Simulation summary

Crystal	Symmetry	System	Theory	Result	experiment
A-type Y2O3	P-3m1	-	PBE	V/N 13.7 Å³/atom	Y2O3 (Ia-3): volume 14.81 Å³/atom (diffraction)
rock-salt scandium antimonide	-	ε_biax = +1% in the (110) plane	r2SCAN	theoretical VBM–CBM gap 0.00 eV	-
zinc-blende cadmium sulfide	-	pressurized to 6 GPa	LDA	hole conductivity effective mass (directional harmonic mean) 0.262 m0	CdS (wurtzite, zincblende) at ambient pressure: hole mass 0.8 m_e (300 K)
fluorite-type titanium hydride	-	ε_biax = -4.5% in the (001) plane	MACE-MPA-0 (machine-learned potential)	energy difference ΔE with respect to the unstrained lattice 19.22 meV per atom; mean in-plane stress σ∥ (positive = tensile) -10.12 GPa	-